Calculated properties

formula	space group	system	measured	theory	remark	result
InB2N2Sb	P3m1	at 1.5 GPa	-	PBEsol+D3(BJ)	-	density of states within about 0.2 eV of the Fermi level 0.128 states/eV per atom
HfN2V	P-6m2, no. 187	under biaxial strain of +2.4% in the (0001) plane	-	DFT (PBEsol)	-	density of states within about 0.2 eV of the Fermi level 0.572 states/eV per atom; mean Fermi velocity 3.072 10⁵ m/s; energy relative to the unstrained cell 20.29 meV/atom; mean in-plane stress, positive in tension 13.18 GPa
BeCd2Se4Zn	Pm, no. 6	+1.5% biaxial strain in (100), no Poisson relaxation	-	DFT (PBE)	-	electron effective mass 0.11 electron masses
NbO5V	Cm, no. 8	under biaxial strain of -3.6% in the (001) plane	-	DFT (PBEsol)	-	energy relative to the unstrained cell 34.18 meV/atom; mean in-plane stress, positive in tension -10.72 GPa
Cu3In2AlO6	C2/m	+1% uniaxial strain along [100]	-	optB88-vdW	-	calculated band gap 0.50 eV
Cu2LaO4Y	C2/m, no. 12	-	-	DFT (PBE)	-	hole mass (harmonic mean over directions) 2.012 m_e
CoSiTi	P-62m, no. 189	-	-	DFT (PBE)	-	density of states within about 0.2 eV of the Fermi level 0.712 states/eV per atom
ordered Ga0.5Al1.5O3	R-3, no. 148	under biaxial strain of +2% in the (0001) plane	-	DFT (PBEsol)	-	static dielectric constant 10.9
NiPdPt2Si4	Pm, no. 6	at 16 gigapascals	-	DFT (PBE)	-	density of states within about 0.2 eV of the Fermi level 0.255 states/eV per atom
ordered Sn0.25Si0.25Ge0.5O2	P2/m, no. 10	-	-	DFT (PBE)	-	hole mass (harmonic mean over directions) 1.492 m_e
mercury telluride (HgTe)	P3_221, no. 154	under biaxial strain of +1% in the (0001) plane	unstrained HgTe (F-43m): band gap 0 eV (a semimetal, at an unstated temperature)	DFT (PBE)	-	calculated smallest direct gap 0.825 eV
CoLiO4Pt	Imma, no. 74	-	-	PBE+U	-	lattice constant a 5.741 Å; lattice constant b 6.133 Å; lattice constant c 8.396 Å
L12 MnPt3	Pm-3m	at 6 GPa	-	DFT (PBEsol)	-	lowest optical phonon at the zone centre (negative if imaginary) 131.5 cm⁻¹
bcc ruthenium	-	-	Ru (P63/mmc): density 12.2 g/cm³ (at STP)	DFT (PBE)	-	density 11.79 g/cm³; mean distance to the nearest neighbour 2.644 Å; lattice constant a 3.053 Å; mean distance from the Ru site to its 8 nearest neighbours 2.644 Å
ordered Mg0.75Zn0.25O	R-3m, no. 166	-	-	r2SCAN meta-GGA	-	volume 9.4 Å³ per atom
ordered NaMg0.5Zn0.5	P6_3/mmc, no. 194	-	-	DFT-LDA	without LO-TO splitting	highest zone-center phonon 212 cm⁻¹